[r2SCAN+rVV10] lautite (CuAsS): volume = 19.0 Å³/atom; vs expt.: volume 19.35 Å³/atom (298 K, diffraction)
[VASP (PBEsol)] GaP at strain ε = +0.4% (Mg content 1×10¹³ cm⁻³) (remark: the next with an even envelope): splitting to the next level = 20.9 meV
[r2SCAN] Pb3ZnGe3Si2O14 [P321]: net magnetic moment = 0.00 μB/atom
[VASP (PBE, one k-point)] Si:Te (thickness 4 µm, background doping 5e14 cm⁻³): first level above the valence edge = 0.506 eV, last level's depth under the conduction edge = 0.382 eV, log10 of the dark current = -16.5 A/cm²
[r2SCAN+rVV10] NiTi2S4 [C2/m], (001) surface: surface energy = 0.75 J/m2
[PBE] ZrFeAs [P-62m], compare: mixture: volume in PBE = 15.73 Å³ per atom, formation energy in PBE = -0.757 eV per atom, largest moment on an atom in PBE = 1.80 μB
[r2SCAN] ScInS3 [I41/amd]: volume = 23.4 Å³/atom
[r2SCAN] LaMg2Ge2 [P4/mmm], (111)-oriented surface: work function = 3.82 eV